formula, space group, case, method, remark, result, expt.
RbScI4O12, "C2, #5", -, PBEsol, -, volume 17 A^3/atom, -
Mn3Si2Te6, "P-31c, #163", -, PBEsol, not the ground state, formation enthalpy 0.0 eV atom⁻¹, -
HfCrCN, P3m1, -, r2SCAN, not the ground state, mass density 9.935 g/cm³; mean distance to the closest neighbouring atom 2.170 Å; unit-cell edge length a 3.039 Å; unit-cell parameter c 10.72 Å; avg. NN distance at the Cr site (6 neighbors) 2.127 Å, -
C14H14N4O4, "P-1, #2", +3% biaxial strain in the (100) plane, rVV10, -, volume 9 A^3/atom, "unstrained C14H14N4O4 (P-1): volume = 9.93 Å³/atom (298 K, diffraction)"
Ba2PbTe3, "P-3m1, #164", -1% biaxial strain in the (0001) plane, TPSS, -, direction-averaged hole mass mh (harmonic mean) 0.575 m0, -
PbAs, "C2/m, #12", "-4.5% uniaxial strain along [001], other dimensions held", rev-vdW-DF2, -, DOS near EF (about ±0.4 eV) 0.253 states/eV per atom; elastic strain energy 15.32 meV per atom; uniaxial stress (tension positive) -3.789 GPa, -
Ba2Fe3O5, Immm, -, SevenNet-0 (machine-learned potential), without LO-TO splitting, highest optical phonon frequency at Γ 423 1/cm, -
Cu3AuSn6, "R-3m, #166", -, PBEsol, without LO-TO splitting, highest optical phonon frequency at Γ 178 1/cm, -